1. LiNbO2 in P63/mmc, at 4 GPa: PBEsol (remark: doubtful) phonon thermal conductivity along the c-axis at 300 K 7.195 W/m-K, directionally averaged lattice thermal conductivity at 300 K without isotope scattering 29.89 W/m-K
2. defect chalcopyrite HgGa2S4: BLYP+D3(BJ) calculated lowest direct bandgap 1.937 eV; vs observed: smallest direct gap = 2.84 eV
3. cubic Cu in Fm-3m, external pressure of 6 GPa: EAM (force field) V/N 11.3 Å^3/atom; vs observed: Cu (Fm-3m) at ambient pressure: volume = 11.60 Å³/atom (diffraction)
4. hexagonal NbTaCo6 in P-6m2: r²SCAN E_form -0.04 eV/atom
5. TiTaW2 in P4mm: PBEsol E_form -0.02 eV/atom
6. MgZnSe2 in P3m1: GW (G₀W₀@PBE) calculated electronic band gap 2.82 eV
7. cubic K in Im-3m: PET-OMAD-S (machine-learned potential) C11 1.28 GPa, C12 6.16 GPa, C44 3.12 GPa; vs observed: C11 = 3.7 GPa (300 K), C12 = 3.1 GPa (300 K), C44 = 1.88 GPa (single crystal, 298 K, adiabatic)
8. zinc-blende SiC, shear strain of +3.6% between the [001] and [110] directions: r²SCAN harmonic average of the effective mass of holes over crystal directions 0.487 mₑ; vs observed: unstrained SiC (3C, F-43m): hole mass = 0.45 m_e
9. GaAl2AsSb2 in I-4m2: PBEsol bulk modulus K 58 GPa
10. CaMg2Bi2 in P-3m1: PBEsol lowest zone-center optical phonon frequency (negative if imaginary) 57.59 1/cm, directionally averaged lattice thermal conductivity κ_L at 300 K 3.839 W/m-K, κ_lat ⊥ c at 300 K 3.773 W/m-K, phonon thermal conductivity along the c-axis at 300 K 3.971 W/m-K, directionally averaged lattice thermal conductivity at 300 K without isotope scattering 3.857 W/m-K; vs observed: thermal conductivity = 2.91 W/(m K) (polycrystal, 295 K, less the electrons' part, measured total less Wiedemann-Franz electronic part), thermal conductivity = 2.9 W/(m K) (polycrystal, 302 K, less the electrons' part)
11. monoclinic YTaS4 in P2/c: LDA electron band mass 1.27 mₑ
12. L12 NbRh3: PBEsol D_calc 11.73 g cm⁻³, mean nearest-neighbour distance 2.719 Å, unit cell dimension a 3.845 Å, mean bond length between the Rh site and its 12 nearest neighbours 2.719 Å; vs observed: a = 3.857 Å (diffraction)
13. In2AlN3 in P3m1, on the lattice of Ga2AlN3: PBEsol calculated lowest direct bandgap 0.791 eV
14. trigonal PtCu2Al in P-3m1: EAM (force field) V/N 13.2 Å^3/atom
15. NaZnSb in P4/nmm, at 1 GPa: PBEsol c-axis resistivity scaling figure of merit (ρ_0λ) 352.4 10⁻¹⁶ Ω m²
16. SnGe in P63mc: PBE N(E) within ~0.2 eV of E_F 0.037 states/eV per atom
17. alpha-Zr: PBEsol V/N 22.5 Å^3/atom; vs observed: volume = 23.28 Å³/atom (diffraction)
18. cubic Fe3Ag in Pm-3m: AM05 (remark: doubtful: it includes the strain energy of another functional's geometry) E_form 0.38 eV/atom
19. Rb in Im-3m, +0.8% biaxial strain in the (001) plane: r²SCAN (remark: doubtful: the k-mesh, or the interpolation on it, may be too coarse) intrinsic resistivity at 300 K 5.0 micro-ohm cm; vs observed: unstrained Rb (bcc, Im-3m): resistivity = 12.5 μΩ cm (293 K)
20. cubic TiCuIrAl in F-43m: LDA lowest zone-center optical phonon frequency (negative if imaginary) 111.0 1/cm
21. tetragonal K2PtBr4 in P4/mmm, under biaxial strain of -1% in the (001) plane: PBEsol lowest zone-center optical phonon frequency (negative if imaginary) 49.13 1/cm
22. tetragonal Ru2AlSi in P4/mmm: optB88-vdW N(E) within ~0.4 eV of E_F 0.376 states/eV per atom
23. tetragonal SrCu2As2 in I4/mmm: LAK N(E) within ~0.2 eV of E_F 0.331 states/eV per atom
24. hexagonal NbC in P63/mmc, with the lattice vectors of NbN: r²SCAN N(E) within ~0.2 eV of E_F 0.516 states/eV per atom, G_Hill 131.8 GPa, Hill Young's modulus E_H 353.4 GPa, C11 653.4 GPa, C12 256.8 GPa, C13 216.0 GPa; vs observed: unstrained NbC (Fm-3m): Young's modulus = 580 GPa; unstrained NbC (cubic, Fm-3m): shear modulus = 200 GPa (293 K)
25. trigonal PdAuSnSb in P3m1: PET-MAD-S 1.6 (machine-learned potential) (remark: without LO-TO splitting) top zone-centre optical mode 189 1/cm
26. cubic MgO in Fm-3m, under biaxial strain of +2% in the (110) plane: GW (G₀W₀@PBEsol) calculated electronic band gap 6.74 eV; vs observed: unstrained MgO (rock-salt, Fm-3m): band gap = 7.8 eV (approximate)
27. B2NAs in P-4m2, +2% biaxial strain in the (100) plane, other dimensions held: PBEsol calculated electronic band gap 0.00 eV
28. strontiofluorite (SrF2): GW (G₀W₀@PBE) calculated lowest direct bandgap 10.33 eV
29. zinc-blende GaP in F-43m: r2SCAN+SOC calculated electronic band gap 1.83 eV; vs observed: band gap = 2.26 eV (300 K)
30. SrCP2 in R-3m: PET-OMat-S (machine-learned potential) (remark: without LO-TO splitting) top zone-centre optical mode 1249 1/cm
31. trigonal Ru2RhNi in P3m1: PBEsol E_form 0.05 eV/atom
32. tetragonal Hf2Pd in I4/mmm, under biaxial strain of +0.5% in the (001) plane: r²SCAN lowest zone-center optical phonon frequency (negative if imaginary) 111.5 1/cm